Calculated properties

DFT-r2SCAN gives ordered IrSn0.5Ge0.5 [P-3m1] (superlattice period 2 + 2) an energy of formation of -0.2 eV/atom.

HISS+SOC gives CoGe4La2PdSi2 [P4mm] (superlattice period 1 + 1) a density of states within about 0.4 eV of the Fermi level of 0.264 states/eV per atom.

DFT-HSE06 gives Bi2CaO4 [C2/m] an onset of strong absorption (10 per μm) of 4.258 eV, a reflectance at 589 nm of 15.78 %, a refractive index at 589 nm of 2.318, an extinction coefficient at 589 nm of 0.000, a refractive index at 193 nm of 2.376 and an extinction coefficient at 193 nm of 1.366.

vdW-DF-C09 predicts that BiCo2In2Ni2Sb [Pm] (superlattice period 1 + 1) has a density of states within about 0.4 eV of the Fermi level of 0.846 states/eV per atom.

DFT-r2SCAN predicts that Ti4Ag [I4/mmm] has a density of 5.784 g/cm³, a mean distance to the nearest neighbour of 2.851 Å, a lattice constant a of 2.911 Å, a lattice constant c of 20.29 Å and a mean distance from Ti to its 12 nearest neighbours of 2.893 Å.

WC predicts that Ag4BaMg6Sr [Pmmm] (superlattice period 1 + 1) (remark: doubtful: it includes the strain energy of another functional's geometry) has an energy of formation of -0.2 eV/atom.

DFT-PBEsol predicts that CaNaSb [F-43m] has a hole mass (harmonic mean over directions) of 1.849 m_e.

DFT (LDA) gives MgCdCo2Ni2In2 [P-4m2] (1 + 1 superlattice) (remark: doubtful) a volume of 14 Å³/atom.

DFT (LDA) predicts that CoFe2Ga [F-43m] has a volume of 11 Å³/atom. As measured, CoFe2Ga (Fm-3m) has a volume of 11.99 Å³/atom (diffraction).

DFT-PBEsol gives FeNiRh2Zr8 [P422] (superlattice period 1 + 1) a theoretical band gap of 0.0 eV.

SevenNet-0 (machine-learned potential) gives Ag2As2Sn [P-3m1] a shear modulus (Hill average) of 16.66 GPa, a Young's modulus (Hill average) of 45.56 GPa, an elastic constant C11 of 72.65 GPa, an elastic constant C12 of 47.92 GPa, an elastic constant C13 of 49.02 GPa and an elastic constant C33 of 78.16 GPa.

PET-OMat-S (machine-learned potential) gives AgCdLaP2 [P3m1] a bulk modulus of 71 GPa.